DFT results

* Ti<sub>3</sub>SiO<sub>8</sub> (space group Pnn2): r2SCAN+U shear modulus G 108 GPa, Young's modulus 281 GPa
* SrW<sub>2</sub>O<sub>7</sub> (space group P-1): DFT-r2SCAN cell volume per atom 15.3 Å³ per atom
* MnAlZrO<sub>5</sub> (space group Cmc2<sub>1</sub>): DFT-HSE06 maximum atomic magnetic moment μ<sub>max</sub> 3.21 μB, magnetization 0.00 T, energy change from FM to the most stable non-FM ordering -9 meV per magnetic atom
* Fe2Co (space group P-3m1): DFT-r2SCAN bulk modulus 198 GPa
* dicesium oxide (space group P4<sub>2</sub>/mnm): DFT-r2SCAN cell volume per atom 35.3 Å³ per atom; vs experiment: Cs2O (R-3m): volume = 33.10 Å³/atom (diffraction)
* Mn<sub>3</sub>Te<sub>4</sub> (space group Fd-3m): DFT-r2SCAN formation enthalpy -0.47 eV/atom
* Sc2MoN (space group P21/m): DFT-r2SCAN D<sub>calc</sub> 5.19 g/cm^3, energy relative to competing phases 249 meV/atom, cohesive energy 5.47 eV/atom, total DOS at the Fermi energy 0.39 per eV per atom
* VCu<sub>3</sub>P<sub>2</sub> (space group P2<sub>1</sub>/m): r2SCAN+rVV10 magnetization M 0.35 μB/atom